Calculated properties

Fe2(SeO3)3 [P63/m] / revTPSS / spin moment at the Fe site: 3.72 μ_B
Fe₄CaSb₁₂ skutterudite / DFT (PBE) / spin moment at the Fe site: 0.61 μ_B
ferberite (FeWO4) [P2/c] / HSE06+D3 (remark: D3 may have made this false) / spin moment at the Fe site: 3.41 μ_B [measured: ordered moment 4.75 μB (for Fe, at 30 K, by neutron diffraction, on a powder)]
chromite (Cr₂FeO₄) / rVV10 / spin moment at the Fe site: 3.07 μ_B / spin moment at the Cr site: 2.32 μ_B
calcite-type FeBO3 [R-3c] / PBE0 / spin moment at the Fe site: 4.10 μ_B [measured: ordered moment 4.7 μB (for Fe, 77 K)]
Fe₂LuO₄ [R-3m, no. 166] / BLYP / spin moment at the Fe site: 3.36 μ_B
FeTe₂O₅Br [P2₁/c, no. 14] / revPBE+D3 (remark: D3 may have made this false) / spin moment at the Fe site: 3.67 μ_B [measured: ordered moment 4.02 μB (single crystal, for Fe, amplitude of incommensurate modulated moment, combined 1.8 K and 5 K data, neutron diffraction)]
orthorhombic FeYO₃ / revPBE / spin moment at the Fe site: 3.59 μ_B
andradite (Fe₂Ca₃Si₃O₁₂) / vdW-DF3-opt2 / spin moment at the Fe site: 3.83 μ_B
FeSi2 [Cmce] / vdW-DF2 / spin moment at the Fe site: 0.00 μ_B
FeKO₂ [Pbca, no. 61] / optB86b-vdW / spin moment at the Fe site: 3.17 μ_B [measured: ordered moment 3.91 μB (for Fe, neutron powder diffraction)]
L12 Pd₃Fe / r2SCAN+rVV10 / spin moment at the Fe site: 3.56 μ_B / spin moment at the Pd site: 0.36 μ_B [measured: ordered moment 3.1 μB (Cu3Au type, for Fe, atomically ordered, neutron diffraction), ordered moment 0.51 μB (powder, for Pd, 300 K, neutron diffraction with magnetization)]
beta-FeNaO₂ / B3LYP / spin moment at the Fe site: 3.67 μ_B [measured: ordered moment 4.2 μB (β, for Fe, 290 K)]
FeLiPO₄ [Pnma, no. 62] / DFT (PBEsol) / spin moment at the Fe site: 3.26 μ_B [measured: ordered moment 4.09 μB (olivine, orthorhombic, for Fe, quoted from earlier work)]
inverse Heusler GaCoFe₂ / PBE+D3 / spin moment at the Fe site: 2.54 μ_B / spin moment at the Co site: 1.07 μ_B
CuAl2-type FeGe₂ / AM05 / spin moment at the Fe site: 1.33 μ_B [measured: ordered moment 1.2 μB (for Fe)]
α-Fe₂O₃ [R-3c, no. 167] / PBE0 / spin moment at the Fe site: 3.93 μ_B [measured: ordered moment 4.9 μB (α, for Fe)]
inverse Heusler Fe2CoSi [F-43m] / BLYP / spin moment at the Fe site: 2.64 μ_B / spin moment at the Co site: 1.05 μ_B
FeBaF₄ [Cmc2₁, no. 36] / DFT (PBEsol) / spin moment at the Fe site: 3.25 μ_B [measured: ordered moment 4.1 μB (for Fe, 4.2 K)]
kagome FeGe / r2SCANh / spin moment at the Fe site: 2.80 μ_B [measured: ordered moment 1.67 μB (hexagonal, for Fe, 4.2 K)]
FeI₂ [P-3m1, no. 164] / rev-vdW-DF2 / spin moment at the Fe site: 3.39 μ_B [measured: ordered moment 3.7 μB (for Fe)]
Fe₂Ge₃ [P-4c2, no. 116] / BEEF-vdW / spin moment at the Fe site: 1.01 μ_B
rutile FeF2 [P42/mnm] / LAK / spin moment at the Fe site: 3.44 μ_B [measured: ordered moment 4 μB (for Fe, 23 K)]
magnetoplumbite-type Fe₁₂BaO₁₉ / r2SCAN0 / spin moment at the Fe site: 4.07 μ_B / spin moment at the O site: 0.38 μ_B [measured: ordered moment 4.27 μB (single crystal, for Fe, 4 K, single-crystal neutron diffraction)]